Calculated properties

According to PET-MAD-S 1.6 (machine-learned potential), NbW4Mo5 in P4/mmm (-2% uniaxial strain along [001]) has a volume per atom of 16 Å^3/atom. According to r²SCAN, Pt5NiSnSi2 in I-4m2 has a N(E) within ~0.2 eV of E_F of 0.299 states/eV per atom. According to SevenNet-0 (machine-learned potential), Sc4ZrO in C2/c has a lowest zone-center optical phonon frequency (negative if imaginary) of -242.4 cm⁻¹. According to r²SCAN+D3(BJ), ordered HfS0.5Se1.5 in P3m1 (biaxially strained by -3% in the (0001) plane) has an average in-plane stress (tensile positive) of -5.320 GPa. According to PBEsol, TaZnTl2 in P4/mmm has a N(E) within ~0.2 eV of E_F of 0.638 states/eV per atom and a Fermi velocity averaged over the Fermi surface of 4.908 10⁵ m/s. According to SevenNet-0 (machine-learned potential), magnesium hexafluorostannate (MgSnF6) in P-31c has a stiffness matrix element C44 of 40.64 GPa, a ν_VRH of 0.135, a longitudinal sound velocity v_l (polycrystalline) of 4.162 km/s, a polycrystalline shear wave velocity of 2.703 km/s and an elastic-constant Debye temperature T_D of 368.5 K. At the r²SCAN level, TiRhCoPb in R3m (on the lattice of TiRhCoSn) shows a magnetization M of 0.0 Bohr magnetons per atom. In experiments on C20H20AsF6O4S12 (P-1) at ambient pressure, the volume is 12.47 Å³/atom (293 K, diffraction). At the HSE06+D3(BJ) level, C20H20AsF6O4S12 in P-1 (under 3 GPa) shows a volume per atom of 10 Å^3/atom. At the r²SCAN level, barium iron tantalate (Ba2FeTaO6) in P4/mmm (under biaxial strain of +1.6% in the (001) plane, other dimensions fixed) (remark: not the ground state) shows a mean nearest-neighbour distance of 2.168 Å, a shortest Fe–neighbor distance in the first coordination shell of 2.044 Å and a longest Fe bond length in the first coordination shell of 2.199 Å. At the r²SCAN+SOC level, LaPdCuLi in R3m (shear strain of +1.2% between the [11-20] and [1-100] directions) shows a N(E) within ~0.2 eV of E_F of 0.455 states/eV per atom and a Fermi velocity averaged over the Fermi surface of 4.624 10⁵ m/s. At the rSCAN level, Pd2Al in P63/mmc shows a N(E) within ~0.2 eV of E_F of 0.265 states/eV per atom. According to LDA, U2CoC2 in I4/mmm has a N(E) within ~0.2 eV of E_F of 1.297 states/eV per atom, a stiffness matrix element C11 of 234.5 GPa, a stiffness matrix element C12 of 225.7 GPa, a stiffness matrix element C13 of 90.99 GPa, a stiffness matrix element C33 of 407.9 GPa and a stiffness matrix element C44 of -13.25 GPa.